DFT-PBEsol predicts that Na2LiTaO4 (sodium lithium tantalum oxide) in Cm, monoclinic has a bulk modulus K of 62 GPa. DFT-r2SCAN predicts that In4AlP5 (indium aluminum phosphide) in R3m, rhombohedral has an atomic volume of 24.7 Å^3/atom. DFT (LDA) gives Mo4SnGeC2 in P-6m2, hexagonal an atomic volume of 13.6 Å^3/atom. AM05 predicts that the Hf-Zr-W compound HfZrW4 in F-43m, cubic has an atomic volume of 18.0 Å^3/atom. DFT-PBEsol gives WAlO4 (tungsten aluminum oxide) in C2/m, monoclinic (+1% biaxial strain in the (010) plane, other dimensions held) (remark: without LO-TO splitting) a highest phonon wavenumber at q = 0 (without LO–TO splitting) of 846 1/cm. rVV10 gives thionyl difluoride in Pca21, orthorhombic (remark: without LO-TO splitting) a highest phonon wavenumber at q = 0 (without LO–TO splitting) of 1206 1/cm. DFT-r2SCAN gives Ra2YSbO6 in Fm-3m, cubic a polycrystalline shear modulus in the Voigt-Reuss-Hill approximation of 85.68 GPa, an isotropic Young's modulus in the Voigt–Reuss–Hill (VRH) scheme of 213.5 GPa, a Poisson's ratio (Hill) of 0.246, a polycrystalline longitudinal sound velocity of 5.586 km s⁻¹ and a polycrystalline transverse sound velocity of 3.243 km s⁻¹. SevenNet-0+D3(BJ) (machine-learned potential) predicts that orthorhombic diantimony triselenide in Pnma, orthorhombic (-3% biaxial strain in the (010) plane, other dimensions held) has a minimum optical phonon frequency ω_min at the Γ point (imaginary modes negative) of 22.50 1/cm. DFT-PBEsol predicts that In2Al2NP3 in Pmm2 (+1.5% uniaxial strain along [010]) has an atomic volume of 19.9 Å^3/atom. LAK predicts that Sn3Si5 (tin silicide) in R3m, rhombohedral has a D(E) averaged from about 0.2 eV below to about 0.2 eV above E_F of 0.137 states/eV per atom. DFT (LDA) gives yttrium monoaluminate in P21/m, monoclinic a Debye temperature from elastic wave velocities of 541.8 K. DFT-r2SCAN gives CdP2 in P63/mmc an atomic volume of 22.2 Å^3/atom. In experiments on CdP2 (Pna21), the volume is 23.07 Å³/atom (diffraction).